DFT results

orthorhombic Sn$_2$SSe (Pmn2$_1$), -2% equibiaxial strain in (010)
functional: LDA
volume per atom: 23.7 Å³/atom

rhombohedral RuNiAg$_2$ (R3m)
functional: PBE
volume per atom: 15.0 Å³/atom

LiPN2 (I-42d), -1% biaxial strain in the (001) plane
functional: PET-MAD-S 1.6 (machine-learned potential)
volume per atom: 9.2 Å³/atom
observed: unstrained LiPN2 (I-42d): volume = 9.31 Å³/atom (diffraction)

orthorhombic InBiGaAlSb$_4$ (Aem2)
functional: PBEsol
volume per atom: 33.6 Å³/atom

trigonal In$_3$Ga$_2$AlP$_6$ (P3m1)
functional: PET-MAD-S 1.6 (machine-learned potential)
volume per atom: 23.0 Å³/atom

rhombohedral CsNbF$_6$ (R$\bar{3}$)
functional: PET-OMAD-S (machine-learned potential)
volume per atom: 18.8 Å³/atom
observed: volume = 18.22 Å³/atom (diffraction)

hexagonal ReO$_3$ (P6$_3$22), +1.5% equibiaxial strain in (0001)
functional: PBE
volume per atom: 11.7 Å³/atom
observed: unstrained ReO3 (Pm-3m): volume = 13.02 Å³/atom (diffraction)

cubic YAl$_2$ (Fd$\bar{3}$m)
functional: PBEsol
volume per atom: 19.8 Å³/atom

tetragonal SrC$_2$ (I4/mmm)
functional: PBEsol
volume per atom: 18.5 Å³/atom
observed: volume = 19.09 Å³/atom (diffraction)

monoclinic Co$_3$NiSi$_8$ (C2/m), +1% equibiaxial strain in (001)
functional: PBEsol
volume per atom: 12.7 Å³/atom

RuAl2B6 (R-3m), R-3m order with 42% unlike pairs
functional: PBE
volume per atom: 8.5 Å³/atom

tetragonal AgCoO$_2$ (P4/mmm)
functional: BLYP
remark: not the ground state
volume per atom: 11.9 Å³/atom

orthorhombic TaVN$_2$ (Imm2)
functional: r²SCAN
volume per atom: 9.7 Å³/atom

NaMg4LaP4 (P2/m)
functional: PET-OMat-S+D3(BJ) (machine-learned potential)
volume per atom: 21.5 Å³/atom

tetragonal ZnMn$_2$O$_4$ (I4$_1$/amd), -1.2% uniaxial deformation along [001]
functional: PET-OMat-S (machine-learned potential)
remark: not the ground state
volume per atom: 11.3 Å³/atom
observed: unstrained ZnMn2O4 (I41/amd): volume = 10.80 Å³/atom (diffraction)

orthorhombic SbOBr (Pnma)
functional: PBE+D3(BJ)
volume per atom: 21.0 Å³/atom

tetragonal TiMg (P4/mmm)
functional: PET-OMat-S (machine-learned potential)
volume per atom: 19.3 Å³/atom

ReBiO4 (Cmcm)
functional: LDA
volume per atom: 13.1 Å³/atom
observed: volume = 13.20 Å³/atom (diffraction)

orthorhombic TaMo$_2$ (Fmmm), +1.5% equibiaxial strain in (001)
functional: PBE
volume per atom: 16.8 Å³/atom

monoclinic In$_6$PAs$_4$Sb (Pm), -2% equibiaxial strain in (001)
functional: r²SCAN
volume per atom: 28.3 Å³/atom

tetragonal GaAl$_2$SbAs$_2$ (I$\bar{4}$m2), 4 GPa
functional: r²SCAN+D3(BJ)
volume per atom: 23.4 Å³/atom

monoclinic HfO$_2$ (P2$_1$/c)
functional: MACE-MPA-0+D3(BJ) (machine-learned potential)
volume per atom: 11.6 Å³/atom
observed: volume = 11.53 Å³/atom (diffraction)

hexagonal TaCo (P$\bar{6}$m2)
functional: LDA
volume per atom: 13.7 Å³/atom

orthorhombic Hf$_2$TiMoSi$_4$ (Pmmm), 6 GPa
functional: PBE
volume per atom: 15.4 Å³/atom